Calculated properties

| formula | symmetry | theory | calculated band gap [eV] | experiment |
|---|---|---|---|---|
| ZrGa₂Se₄ | No. 156 | HSE06 | 1.2 | - |
| CsAg2VSe3S | C2 | G0W0 with spin-orbit coupling | 1.6 | - |
| Cs3Ga2AlTe6 | I-4m2 | HSE06 | 1.4 | - |
| VCaTlO₅ | No. 15 | HSE06 | 3.4 | - |
| Cs₃Bi₂P₃O₁₂ | No. 15 | r²SCAN | 4.0 | - |
| TlCo3S5 | P21/m | HSE06 | 0.9 | - |
| Ca7Ta16TeO48 | Cm | r²SCAN | 1.1 | - |
| B₃AsP₂ | No. 9 | HSE06 | 1.9 | - |
| ScTlS₂ | No. 166 | HSE06 | 1.3 | ScTlS2 (P63/mmc): band gap = 1.51 eV (optical) |
| TaBaRbO₄ | No. 129 | HSE06 | 3.6 | - |
| Ge2TeS | P63mc | HSE06 | 0.8 | - |
| Ba2In2Ta2O9 | P-3m1 | G0W0 with spin-orbit coupling | 3.4 | - |